Computed values

According to RPBE, tetragonal YTaPt2Sn2 in I-42d (compare: mixture) has a RPBE equilibrium volume of 22.67 Å³ per atom and an energy of formation E_f at the RPBE level of -0.796 eV atom⁻¹.
At the RPBE level, tetragonal In5Pb2Te2 in P4/nmm (compare: mixture) shows a RPBE equilibrium volume of 32.99 Å³ per atom and an energy of formation E_f at the RPBE level of -0.154 eV atom⁻¹.
At the RPBE level, BeGa2O4 in P21/m (compare: mixture) shows a RPBE equilibrium volume of 11.95 Å³ per atom and an energy of formation E_f at the RPBE level of -1.913 eV atom⁻¹.
According to RPBE, monoclinic CsRbHfWB2O9 in P2_1 (compare: mixture) has a RPBE equilibrium volume of 19.69 Å³ per atom and an energy of formation E_f at the RPBE level of -2.449 eV atom⁻¹.
At the RPBE level, tetragonal AlP in P4_2/mnm (compare: structure) shows a RPBE equilibrium volume of 22.33 Å³ per atom and an energy of formation E_f at the RPBE level of -0.573 eV atom⁻¹. When AlP (zincblende, F-43m) is measured, the formation enthalpy is -164.4 kJ/mol (298.15 K).
At the RPBE level, orthorhombic Ni2Al2GeSi in Pnma (compare: mixture) shows a RPBE equilibrium volume of 14.89 Å³ per atom and an energy of formation E_f at the RPBE level of -0.419 eV atom⁻¹.
At the RPBE level, tetragonal Al4Si3O12 in I-42d (compare: mixture) shows a RPBE equilibrium volume of 9.87 Å³ per atom and an energy of formation E_f at the RPBE level of -2.661 eV atom⁻¹.
According to RPBE, cubic PtAg3 in Pm-3m (compare: mixture) has a RPBE equilibrium volume of 17.71 Å³ per atom and an energy of formation E_f at the RPBE level of 0.013 eV atom⁻¹.
According to RPBE, rhombohedral SrAg4Sb2 in R-3m (compare: mixture) has a RPBE equilibrium volume of 25.09 Å³ per atom and an energy of formation E_f at the RPBE level of -0.311 eV atom⁻¹. Experimentally, it has a volume of 23.19 Å³/atom (295 K, diffraction).
According to RPBE, hexagonal Ni3InGa2 in P6/mmm (compare: mixture) has a RPBE equilibrium volume of 15.81 Å³ per atom and an energy of formation E_f at the RPBE level of -0.317 eV atom⁻¹.